orthorhombic Mg3CdZn2O6 (space group C222), neutral magnesium self-interstitial, supercell of 24 atoms by DD-r2SCANH → calculated widest gap near the Fermi level 2.841 eV, calculated gap between filled and empty levels 2.841 eV
tetragonal ScGeNbO6 (space group P42nm), tin incorporated on the niobium sublattice, substitution level 1/4 by r2SCAN → calculated widest gap near the Fermi level 2.680 eV, calculated gap between filled and empty levels 0.000 eV
monoclinic CuTi2O5 (space group C2/c), neutral oxygen-site vacancy (3-fold site), supercell of 32 atoms by HISS (remark: doubtful) → calculated widest gap near the Fermi level 1.400 eV
orthorhombic BaSi2 (space group Pnma), palladium incorporated on the silicon sublattice (site 3 of 3), substitution level 1/16 by HSE06 → calculated widest gap near the Fermi level 0.474 eV, calculated gap between filled and empty levels 0.206 eV [observed: undoped BaSi2 (Pnma): band gap = 1.24 eV (diffuse reflectance)]
cubic SrCu4Sn (space group F-43m), manganese incorporated on the copper sublattice, substitution level 1/16 by HSE06 (remark: doubtful: the moment doesn't fit the electron count, so bands are partly filled on this k-mesh) → calculated widest gap near the Fermi level 0.224 eV, calculated gap between filled and empty levels 0.000 eV, net spin moment of the cell 5 μB, largest spin moment on one atom 4.309 μB
Rb2MgCdF6 (space group Fm-3m) by DD-RSH-CAM → calculated widest gap near the Fermi level 11.51 eV, calculated gap between filled and empty levels 11.51 eV
orthorhombic LaY2AlO6 (space group Pmn21), scandium incorporated on the lanthanum sublattice, substitution level 1/4 by HSE06 → calculated widest gap near the Fermi level 5.040 eV, calculated gap between filled and empty levels 5.040 eV
trigonal ordered Ge0.25Si0.75 (space group P3m1), tin incorporated on the silicon sublattice (site 3 of 6), substitution level 1/24 by GFN1-xTB (tight binding) → calculated widest gap near the Fermi level 0.245 eV, calculated gap between filled and empty levels 0.245 eV